Computed values

TiTaWCo (F-43m) was studied in EAM (force field) (remark: without LO-TO splitting), where its highest zone-center phonon frequency equals 247 cm⁻¹.
Within EAM (force field), Ti3TaCo4Al4 (Pmm2) (remark: doubtful: it relaxed to a cell whose proportions differ from the given one's by over 8%; without LO-TO splitting) is found to have a highest zone-center phonon frequency of 324 cm⁻¹.
Within PET-OMat-S (machine-learned potential), Ag3Mn3VS8 (R-3m) (remark: without LO-TO splitting) is found to have a highest zone-center phonon frequency of 292 cm⁻¹.
YTi2N3 (I4/mmm) was studied in PET-OMAD-S (machine-learned potential) (remark: without LO-TO splitting), where its highest zone-center phonon frequency equals 612 cm⁻¹.
Cs2UO2Cl4 (C2/m) (+4.5% biaxial strain in the (010) plane) was studied in PBEsol (remark: without LO-TO splitting), where its highest zone-center phonon frequency equals 881 cm⁻¹. Experimentally, unstrained Cs2UO2Cl4 (C2/m) has a highest zone-centre phonon of 922 cm⁻¹ (infrared spectroscopy).
Within MACE-MPA-0 (machine-learned potential), Eu3HgSTe3 (R3m) (remark: without LO-TO splitting) is found to have a highest zone-center phonon frequency of 188 cm⁻¹.
NiRuCu3 (Imm2) was studied in SevenNet-l3i5 (machine-learned potential) (remark: without LO-TO splitting), where its highest zone-center phonon frequency equals 242 cm⁻¹.
GeSi5 (P-3m1) was studied in r2SCAN (remark: without LO-TO splitting), where its highest zone-center phonon frequency equals 513 cm⁻¹.
PtMn8 (I4/mmm) was studied in PET-OMat-S (machine-learned potential) (remark: without LO-TO splitting), where its highest zone-center phonon frequency equals 251 cm⁻¹.
Co2Cu3Fe3 (Pm) was studied in PET-OMat-S (machine-learned potential) (remark: without LO-TO splitting), where its highest zone-center phonon frequency equals 269 cm⁻¹.
Within MACE-MPA-0 (machine-learned potential), In5SnBi2AsTe (P1) (remark: without LO-TO splitting) is found to have a highest zone-center phonon frequency of 188 cm⁻¹.
Within PBEsol, Fr2KScCl6 (Fm-3m) (remark: without LO-TO splitting) is found to have a highest zone-center phonon frequency of 300 cm⁻¹.
C6H2B2Cl2O4 (P-1) (at 2 GPa) was studied in HSE06+D3(BJ) (remark: without LO-TO splitting), where its highest zone-center phonon frequency equals 3305 cm⁻¹.
Within SevenNet-l3i5 (machine-learned potential), Cs4RbLiO2Se (P4/mmm) (remark: without LO-TO splitting) is found to have a highest zone-center phonon frequency of 870 cm⁻¹.
Within MACE-MPA-0 (machine-learned potential), Ir2AgRh3Ni2Al8 (Amm2) (remark: without LO-TO splitting) is found to have a highest zone-center phonon frequency of 363 cm⁻¹.
Hg7S3Te4 (R3m) was studied in Stillinger-Weber (force field) (remark: without LO-TO splitting), where its highest zone-center phonon frequency equals 326 cm⁻¹.